r²SCAN+rVV10 with HSE06 band edges run on CuInTe₂(001) with a Ti₃AlN(100) overlayer (remark: this method failed a lab check: a barrier's change between two metals on one substrate) finished: ΦBn = 0.516 eV, ΦBp = 0.315 eV
r²SCAN+rVV10 run on MAB phase manganese aluminum boride finished: V/N = 10 A^3/atom; vs measured: volume = 9.35 Å³/atom (diffraction)
r²SCAN+rVV10 run on GaSe(0001) (P6₃/mmc) on SrTiO₃(100) finished: W_sep = 0.330 J/m^2, shortest interatomic distance across the interface = 3.14 Å, dipole potential step across the interface = -0.146 eV
r²SCAN+rVV10 run on LaFeO₃(100) on CsH(110) finished: W_sep = 0.854 J/m^2, shortest interatomic distance across the interface = 1.79 Å, dipole potential step across the interface = 2.79 eV